DFT results

When Li2VNbO6 (R3) is calculated with revTPSS (remark: doubtful: it includes the strain energy of another functional's geometry), the formation energy is -2.31 eV per atom.

When cubic SrVO3 (Pm-3m) is calculated with GGA-PBEsol, the volume is 11.1 Å³ per atom. Measurements on it find a volume of 11.33 Å³/atom (diffraction).

When KSrCl3 (P4/mbm) is calculated with r²SCAN (remark: doubtful), the hole mass (harmonic mean over directions) is 2.019 m_e.

We ran Stillinger-Weber (force field) on Zn3S2Se (P3m1) and found that its lowest optical phonon at the zone centre (negative if imaginary) is 78.97 cm⁻¹.